Calculated properties

Task: estimate the r2SCAN meta-GGA result for the (001) tetragonal Pd5Ni surface [P4/nmm].
Answer: surface energy 1.73 J/m2

Q: What does r2SCAN meta-GGA give for trigonal ThB2O5 [P3121]?
A: The formation energy is -3.20 eV/atom.

Task: estimate the r2SCAN+rVV10 result for triclinic Zr2CsI5 [P-1].
Answer: volume 38.1 Å³/atom

Q: What does r2SCAN+rVV10 give for the (110) tetragonal ReW3BaN5 surface [P4mm]?
A: The work function is 3.95 eV.

Task: estimate the r2SCAN+rVV10 result for cubic Ni3Th3As4 [I-43d].
Answer: shear modulus 75 GPa and Young's modulus 189 GPa

Q: What does r2SCAN+U give for the (210) cubic V2Mn3O8 surface [P4332]?
A: The surface energy is 0.92 J/m2.

Task: estimate the r2SCAN meta-GGA result for V_Ga⁰ in monoclinic GaBeBr3 [P21/c] (Ga-rich).
Answer: formation energy 0.78 eV

Q: What does r2SCAN meta-GGA give for Cd2P5 [F-43m]?
A: The volume is 22.1 Å³/atom.

Q: What does r2SCAN meta-GGA give for V_Se⁰ in rhombohedral SrTl2Se2 [R-3m] (Se-rich)?
A: The formation energy is 3.64 eV.

Task: estimate the r2SCAN meta-GGA result for tetragonal NiKP [P4/nmm].
Answer: volume 26.1 Å³/atom

Q: What does r2SCAN+D4 give for trigonal GeSi3As [P-3m1]?
A: The net magnetic moment is 0.00 μB/atom.

Task: estimate the r2SCAN meta-GGA result for tetragonal ordered TiSiSe0.8S0.2 [P4/n].
Answer: bulk modulus 70 GPa

Task: estimate the r2SCAN+rVV10 result for trigonal ThLaCsGeS2 [P3m1].
Answer: shear modulus 29 GPa and Young's modulus 72 GPa

As measured, In2O3 (R-3c) has a band gap of 3.0 eV (corundum type, approximate).
Q: What does HSE06 hybrid DFT give for corundum-type In2O3 [R-3c]?
A: The calculated band gap is 2.73 eV.

Task: estimate the r2SCAN meta-GGA result for rhombohedral Ca4As2Se [R-3m].
Answer: net magnetic moment 0.00 μB/atom

Task: estimate the r2SCAN+rVV10 result for HgCd2F6 [P-3m1].
Answer: calculated least direct gap 2.50 eV

Q: What does r2SCAN meta-GGA give for TiMnSi [Pnma]?
A: The formation energy is -0.65 eV/atom.

Task: estimate the a search for surface states (r2SCAN) result for Cu2BeGeS4 [I-4] (remark: may differ on a face or cut of like energy; a learned potential puts a cut that couldn't be used 0.37 J/m² lower).
Answer: calculated reach of filled surface states into the gap 0.00 eV and calculated reach of empty surface states into the gap 0.07 eV

Task: estimate the r2SCAN meta-GGA result for tetragonal Sn14Co32Fe13Li3P2 [P-4m2].
Answer: calculated band gap 0.00 eV

Experimentally, SiSe2 (Ibam) has a volume of 28.28 Å³/atom (diffraction).
Task: estimate the r2SCAN+rVV10 result for monoclinic SiSe2 [P2/c].
Answer: volume 27.9 Å³/atom

Task: estimate the r2SCAN meta-GGA result for orthorhombic HfK2O3 [Cmcm].
Answer: density 4.76 g/cm³, energy above competing phases 11 meV/atom and cohesive energy 5.49 eV/atom

Q: What does r2SCAN meta-GGA give for tetragonal Ga2Pt5Hf [I4/mmm]?
A: The density is 17.48 g/cm³, the energy above competing phases is 66 meV/atom, the cohesive energy is 5.92 eV/atom and the states at Fermi level is 0.15 per eV per atom.

Task: estimate the r2SCAN+rVV10 result for ZnAs2O4 [P42/mbc].
Answer: net magnetic moment 0.00 μB/atom

Task: estimate the r2SCAN meta-GGA result for cubic CuTi8C3N4 [P4332].
Answer: volume 10.4 Å³/atom